First-principles data

PBE gives Al2AsP (space group P-4m2, tetragonal) a volume of 22 Å³ per atom. PBE predicts that AgCuPt (space group F-43m, cubic) has a formation energy of 0.2 eV per atom. PBE0@PBE gives GeSiC2 (space group R3m, rhombohedral) (+2.4% biaxial strain in the (0001) plane) a calculated smallest direct gap of 3.482 eV. PET-OMAD-S (machine-learned potential) predicts that wurtzite CdSe (space group P63mc) (at 1 GPa) has a volume of 28 Å³ per atom. When CdSe (P63mc) at ambient pressure is measured, the volume is 28.05 Å³/atom (diffraction). PBEsol predicts that Ni2AgSn (space group Fm-3m, cubic) has a density of states within about 0.2 eV of the Fermi level of 0.553 states/eV per atom, a mean Fermi velocity of 6.270 10⁵ m/s, a shear modulus (Hill average) of 34.19 GPa, a Young's modulus (Hill average) of 95.72 GPa, an elastic constant C11 of 168.6 GPa and an elastic constant C12 of 154.1 GPa. PBEsol predicts that Cu2BrCl (space group P-4m2, tetragonal) has a volume of 20 Å³ per atom. BLYP predicts that MgCN2 (space group R-3m) (+2.4% biaxial strain in the (0001) plane) has a volume of 12 Å³ per atom. PET-OMAD-S (machine-learned potential) gives delafossite copper(I) aluminate (space group R-3m, rhombohedral) (-0.75% uniaxial strain along [11-20]) a volume of 10 Å³ per atom. In experiments on unstrained CuAlO2 (R-3m), the volume is 10.04 Å³/atom (diffraction). SevenNet-l3i5 (machine-learned potential) predicts that IrAl3 (space group P6_3/mmc, hexagonal) (-3% biaxial strain in the (0001) plane) has an energy relative to the unstrained cell of 29.15 meV/atom and a mean in-plane stress, positive in tension of -10.29 GPa. WC predicts that LaZn (space group Pm-3m) has a density of states within about 0.2 eV of the Fermi level of 1.006 states/eV per atom and a mean Fermi velocity of 4.424 10⁵ m/s. optB88-vdW predicts that CsCl-type RhIn has a density of states within about 0.2 eV of the Fermi level of 0.674 states/eV per atom and a mean Fermi velocity of 3.780 10⁵ m/s. PET-OMat-S (machine-learned potential) predicts that Na2HgO2 (space group I4/mmm) (-4.5% biaxial strain in the (001) plane) has an energy relative to the unstrained cell of 19.29 meV/atom and a mean in-plane stress, positive in tension of -4.838 GPa. GW (G0W0@PBE) gives Nowotny–Juza lithium zinc nitride a calculated band gap of 1.3 eV. Experimentally, it has a band gap of 1.98 eV (photoacoustic spectroscopy). SCAN predicts that ZnO (space group F-43m) (-4.5% uniaxial strain along [111], other dimensions held) has an energy relative to the unstrained cell of 19.54 meV/atom and a uniaxial stress, positive in tension of -11.21 GPa. RPBE+D3 gives caesium auride (space group Pm-3m, cubic) (+1.2% biaxial strain in the (110) plane) a calculated band gap of 1.4 eV. As measured, unstrained CsAu (Pm-3m) has an optical gap of 2.6 eV (optical absorption). r2SCAN predicts that gallium(III) phosphide (+1.6% biaxial strain in the (001) plane, other dimensions held) has a hole mass (harmonic mean over directions) of 0.214 m_e, an energy relative to the unstrained cell of 6.425 meV/atom and a mean in-plane stress, positive in tension of 3.083 GPa. In the lab, unstrained GaP (cubic, F-43m) shows a hole mass of 0.6 m_e.